## Al5As3Se3 [Pm, No. 6], neutral As_i center, 33-atom simulation cell
DFT (PBEsol) results
remark: doubtful: the moment doesn't fit the electron count, so bands are partly filled on this k-mesh
calculated largest Eg near the Fermi energy: 0.500 eV
calculated E_gap (HOMO-LUMO): 0.000 eV

## Cd7S3SeTe3 [Cm, No. 8], I_Te center (site 1 of 3), 1 out of 9
HSE06 hybrid DFT results
remark: doubtful
calculated largest Eg near the Fermi energy: 0.454 eV

## KLiCu2Cl4 [I222, No. 23]
DFT (PBEsol) results
calculated largest Eg near the Fermi energy: 2.193 eV
calculated E_gap (HOMO-LUMO): 2.193 eV

## HgS [P42/mnm], neutral S-on-Hg antisite, 32-atom cell
HSE06 hybrid DFT results
remark: doubtful
calculated largest Eg near the Fermi energy: 0.366 eV
measured: undoped HgS (cinnabar (alpha), P3121): band gap 2.1 eV (direct)

## wurtz-stannite AgCd2GaSe4 [Pmn21], neutral Ag vacancy, 32-atom cell
DFT-LDA results
calculated largest Eg near the Fermi energy: 0.516 eV
calculated E_gap (HOMO-LUMO): 0.000 eV
measured: undoped AgCd2GaSe4 (Pmn21): band gap 1.7 eV (293 K, optical absorption edge)

## In2GaP3 [Pmn2_1, No. 31], neutral O_i center, 24-atom simulation cell
DFT (PBEsol) results
calculated largest Eg near the Fermi energy: 0.759 eV
calculated E_gap (HOMO-LUMO): 0.759 eV

## beta-K2SO4-type Ba2SiO4, vanadium substitutional on Si, 1 out of 4
r2SCAN meta-GGA results
calculated largest Eg near the Fermi energy: 3.242 eV
calculated E_gap (HOMO-LUMO): 0.643 eV

## LiZrPdAl [F-43m, No. 216], Hf_Zr center, 1 out of 8
r2SCANh results
calculated largest Eg near the Fermi energy: 1.323 eV
calculated E_gap (HOMO-LUMO): 1.323 eV

## ScGa2AlN4 [Pm, No. 6], Hf_Sc center, 1 out of 4
rSCAN results
calculated largest Eg near the Fermi energy: 3.065 eV
calculated E_gap (HOMO-LUMO): 0.000 eV

## Bi4Sb2Se3Te6 [P3m1, No. 156], Cl_Se center (site 3 of 3), 1 out of 9
r2SCAN+D3(BJ) results
calculated largest Eg near the Fermi energy: 0.332 eV
calculated E_gap (HOMO-LUMO): 0.000 eV